With PBE0, we obtain for matlockite-type SrClF (P4/nmm, No. 129) a calculated band gap of 8.10 eV.
With r2SCAN, we obtain for monoclinic Ra$_{4}$SrUO$_{8}$ (C2/m, No. 12) a calculated band gap of 1.89 eV.
When NaNbO2 (P63/mmc) is measured, the volume is 11.01 Å³/atom (diffraction). With r2SCAN, we obtain for hexagonal NaNbO$_{2}$ (P6$_{3}$/mmc, No. 194) a volume of 10.9 Å³/atom.
Calculations on tetragonal Sr$_{9}$Mn$_{2}$Bi$_{6}$O$_{2}$ (P4mm, No. 99) with r2SCAN yield a volume of 32.2 Å³/atom.
Calculations on PbFCl-type ZrOS with HSE06 yield a calculated least direct gap of 1.66 eV.
With r2SCAN, we obtain for rhombohedral CsBiO$_{3}$ (R-3, No. 148) a calculated band gap of 1.58 eV.
With r²SCAN+rVV10, we obtain for monoclinic KTaS$_{3}$ (P2$_{1}$, No. 4) a density of 4.23 g/cm³ and a cohesive energy of 4.99 eV/atom.
With r²SCAN+rVV10, we obtain for MgMn4Se5 (Cmcm) a spin polarisation of a current along its best direction of 0.0 %, a largest altermagnetic splitting of 0.00 eV, a mean altermagnetic splitting of 0.000 eV and a lead of the best altermagnetic order over the best other of -2.0 meV per magnetic atom.
Calculations on tetragonal Co$_{3}$Au$_{5}$Ga$_{4}$ (P4/mmm, No. 123) with r2SCAN yield a shear modulus of 34 GPa and a Young's modulus of 96 GPa.
In experiments on SrAl2O4 (P21), the formation enthalpy is -2338.9 kJ/mol (α, 298 K). With PBE0, we obtain for monoclinic SrAl$_{2}$O$_{4}$ (P2$_{1}$, No. 4) a formation energy of -3.19 eV/atom.
With r²SCAN+U+rVV10, we obtain for tetragonal Rb$_{2}$VBr$_{4}$ (I4/mmm, No. 139) a density of 3.88 g/cm³ and an energy above competing phases of 27 meV/atom.
With r2SCAN, we obtain for hexagonal Ta$_{2}$VIr$_{3}$ (P6$_{3}$/mmc, No. 194) a largest atomic moment of 0.16 μB, a magnetisation of 0.00 T, a size of the spin polarisation at Fermi level of 0.0 % and a lead of parallel spins over the best other order of -5 meV per magnetic atom.
Experiment gives SiO2 (P3221) a band gap of 9.0 eV (quartz, approximate). Calculations on α-quartz SiO2 (P3221) with evGW0 yield a calculated band gap of 10.15 eV.
Calculations on hexagonal NaAg$_{3}$Bi$_{2}$O$_{6}$ (P6$_{3}$22, No. 182) with r2SCAN yield a formation energy of -0.87 eV/atom.
Calculations on trigonal LuZnON (P3m1, No. 156) with r2SCAN yield a formation energy of -1.94 eV/atom.
Measurements on CdIn2Te4 (I-4) find a volume of 34.10 Å³/atom (diffraction). Calculations on defect chalcopyrite CdIn$_{2}$Te$_{4}$ with rev-vdW-DF2 yield a volume of 35.6 Å³/atom.
Calculations on Cs2CaScBr6 (P-6m2) with r²SCAN+rVV10 yield a net magnetic moment of 0.00 μB/atom.
Calculations on orthorhombic LiRuO$_{2}$ (Pnnm, No. 58) with r2SCAN yield a formation energy of -1.42 eV/atom.
Calculations on LuYTa2O8 (C2) with PBE0 yield a calculated least direct gap of 6.70 eV and a density of 8.66 g/cm³.
In experiments on NiAs (P63/mmc), the volume is 14.07 Å³/atom (diffraction). Calculations on nickeline (NiAs) with PBE yield a volume of 14.5 Å³/atom.
With r2SCAN, we obtain for tetragonal WMoPt$_{2}$ (P4/mmm, No. 123) a density of 18.28 g/cm³, an energy above competing phases of 78 meV/atom, a cohesive energy of 6.47 eV/atom and a states at Fermi level of 0.69 per eV per atom.
With r²SCAN+rVV10, we obtain for monoclinic K$_{2}$PtSe$_{6}$ (C2/c, No. 15) (spin polarization neglected) a density of 4.63 g/cm³ and a cohesive energy of 3.28 eV/atom.
When PrMnO3 (Pnma) is measured, the band gap is 1.0 eV (perovskite, 30 K, pump-probe reflectance action spectrum). With r²SCAN+U, we obtain for PrMnO3 (Pnma) (remark: 4f levels left out) a calculated least direct gap of 0.36 eV.
Calculations on orthorhombic Na$_{2}$GeSe$_{3}$ (Cmc2$_{1}$, No. 36) with r²SCAN+rVV10 yield a volume of 28.3 Å³/atom.
With r2SCAN, we obtain for Fe4Co3Ga (R-3m) a formation energy of -0.17 eV/atom.
In experiments on Tl3BSe3 (P21/m), the volume is 27.18 Å³/atom (diffraction). Calculations on monoclinic Tl$_{3}$BSe$_{3}$ (P2$_{1}$/m, No. 11) with PBE yield a volume of 31.0 Å³/atom.
Calculations on tetragonal Zr$_{4}$FeNi (I422, No. 97) with r2SCAN yield a volume of 18.7 Å³/atom.
With optB86b-vdW, we obtain for rhombohedral Rh$_{4}$SbTe$_{7}$ (R3, No. 146) a formation energy of -0.41 eV/atom.
Calculations on Cr1 K1 La1 O6 Ru1 (F-43m, no. 216) with r2SCAN yield a volume of 11.6 Å³/atom.
Calculations on hexagonal TiNbSi (P-62m, No. 189) with PBE yield a density of 5.85 g/cm³, a cohesive energy of 6.29 eV/atom and a states at Fermi level of 0.69 per eV per atom.
With r2SCAN, we obtain for hexagonal La$_{3}$Ir$_{2}$PtZn$_{3}$ (P-62m, No. 189) a bulk modulus of 95 GPa.
Calculations on cubic Th$_{3}$Ni$_{3}$Sn$_{4}$ (I-43d, No. 220) with r2SCAN yield a density of 9.93 g/cm³, an energy above competing phases of 20 meV/atom, a cohesive energy of 5.12 eV/atom and a states at Fermi level of 1.08 per eV per atom.